Computed values

Q: What does r2SCAN give for Ba2Hg (I4/mmm)?
A: The volume is 45.7 Å³/atom.
Experimentally, it has a volume of 44.66 Å³/atom (diffraction).

Q: What does r2SCAN+rVV10 give for Zn4SBr6 (F-43m)?
A: The volume is 29.6 Å³/atom.

Task: estimate the r2SCAN result for ThZr(CN2)N2 (R3m).
Answer: volume 15.9 Å³/atom

Q: What does r2SCAN give for ScMo3B4 (Pmm2)?
A: The volume is 10.8 Å³/atom.

Q: What does r2SCAN+rVV10 give for Rb2Be2O3 (P21/c)?
A: The volume is 17.4 Å³/atom.

Q: What does r2SCAN+rVV10 give for Bi3Se4 (R-3m)?
A: The volume is 29.1 Å³/atom.
Experimentally, it has a volume of 29.67 Å³/atom (diffraction).

Q: What does PBE give for FeP4 (C2/c)?
A: The volume is 14.7 Å³/atom.
In experiments on FeP4 (C2221), the volume is 14.13 Å³/atom (diffraction).

Q: What does r2SCAN+rVV10 give for Lu2GeC (P63/mmc)?
A: The volume is 18.7 Å³/atom.